Sc₂MnGeTe₅ (P3m1); rev-vdW-DF2; cell volume per atom 27.7 Å3/atom
ordered Ga₀.₅Al₀.₅P (R3m), [0001]–[11̄00] shear strain: +3.6%; PET-OMat-S (machine-learned potential); strain energy 3.242 meV/atom; shearing stress (τ) 1.346 GPa
InGa₂AlO₆ (R3), uniaxial [0001] strain of +2%; GGA-PBE; cell volume per atom 10.5 Å3/atom
InB₂N₃ (Cm); vdW-DF-cx; E_form -0.60 eV per atom
WSiC₂ (P3m1); r²SCAN; lattice parameter a 3.093 angstrom; cell length c 11.11 angstrom; density 8.509 g/cm^3; mean nearest-neighbour (NN) spacing 1.927 angstrom
In5ScN6 (P31m); r2SCAN+D3(BJ)-ATM (remark: doubtful); static dielectric constant κ 12.1
ordered Sc₀.₅Al₀.₅N (P4/mmm), uniaxial [100] strain of +1%; GGA-PBEsol (remark: doubtful); lowest optical phonon frequency at Γ (imaginary shown as negative) 197.9 cm⁻¹
ZrTi3N4 (P4/mmm); GGA-PBEsol; calculated band gap 0.00 eV
hexagonal GeO₂; PET-OMat-S (machine-learned potential); cell volume per atom 14.4 Å3/atom [expt.: volume = 13.54 Å³/atom (298 K, diffraction)]
Nb₃Se₂S₄, 2D sheet; GGA-PBEsol (remark: doubtful: it includes the strain energy of another functional's geometry); E_form -1.03 eV per atom
Na₂NiO₂ (P3̄m1); vdW-DF-cx; magnetic moment 0.25 μB per atom
Hf2GeSiO8 (Pmmm); GGA-PBE; calculated minimum direct band gap 1.335 eV
Ni₃Al₄ (C2/m), [001]–[010] shear strain: +1.5%; EAM (force field); strain energy 0.472 meV/atom; shearing stress (τ) 0.726 GPa
Fe₆Co (C2/m), biaxially strained by +1.6% in the (001) plane, cell otherwise fixed; GGA-PBE; mean nearest-neighbour (NN) spacing 2.466 angstrom; distance from iron to the closest atom in its first coordination shell 2.466 angstrom; maximum first-shell Fe–neighbour separation r_max 2.516 angstrom
SnC₇ (P4̄3m); LDA (remark: without LO-TO splitting); highest phonon wavenumber at q = 0 (without LO–TO splitting) 1184 cm⁻¹
Sc2In2GaN5 (R3m); PET-OMat-S+D3(BJ) (machine-learned potential) (remark: without LO-TO splitting); highest phonon wavenumber at q = 0 (without LO–TO splitting) 631 cm⁻¹
HfF₂I₂ (Cmmm); PBE+D3(BJ); electron effective mass 1.16 m0
L12 Pd₃Fe, -2.4% isotropic strain within the (001) plane; GGA-PBE; cell volume per atom 14.4 Å3/atom
In₅Ga₂PAs₆ (R3m), biaxially strained by +1.5% in the (0001) plane, cell otherwise fixed; GGA-PBEsol; mean nearest-neighbour (NN) spacing 2.566 angstrom; distance from arsenic to the closest atom in its first coordination shell 2.467 angstrom; maximum first-shell As–neighbour separation r_max 2.655 angstrom
Ba₂ZrTiO₆ (P4/mmm), +1.5% isotropic strain within the (001) plane; HSE03; calculated band gap 3.28 eV [expt.: unstrained Ba2ZrTiO6 (alloy, Pm-3m): band gap = 3.3 eV (diffuse reflectance)]
Sn3Ge3Si2 (Pmm2); PET-OMAD-S (machine-learned potential); lowest optical phonon frequency at Γ (imaginary shown as negative) 39.39 cm⁻¹
AgCuSn₂ (Pmma); LAK; N(E) within ~0.2 eV of EF 0.331 states/eV per atom
Tm₂YFe₁₃B₂ (P6/mmm); GGA-PBE; cell volume per atom 13.2 Å3/atom
KBa2Ta3O9 (P-3m1); GGA-PBEsol; N(E) within ~0.4 eV of EF 0.188 states/eV per atom
ordered In₀.₅Ga₀.₅P (P3m1); HSE; calculated minimum direct band gap 1.298 eV [expt.: In0.5Ga0.5P (alloy, F-43m): band gap = 1.9 eV (298 K, direct, random alloy (disordered Ga/In))]
Ba₄CoFe₈O₁₇ (C2); PBE+U; magnetic moment 0.23 μB per atom
CuS (P42/mmc); r²SCAN; cell volume per atom 17.8 Å3/atom [expt.: CuS (P63/mmc): volume = 16.96 Å³/atom (295 K, diffraction)]
In₃GaTe₂Se₂ (P3m1); PBE+D3(BJ); E_form -0.34 eV per atom
LaYGa2O6 (P-3m1); r²SCAN (remark: doubtful: it includes the strain energy of another functional's geometry); E_form -2.93 eV per atom
Ba₂CuO₂Cl (R3̄m), -1% isotropic strain within the (0001) plane; GGA-PBE; calculated band gap 2.40 eV
Ca₂BiTaO₆ (P4/mmm); GGA-PBE (remark: doubtful); N(E) within ~0.2 eV of EF 0.106 states/eV per atom
Ag₄VMn₃O₈ (P2/m); r²SCAN; maximum site-projected spin moment 3.850 μB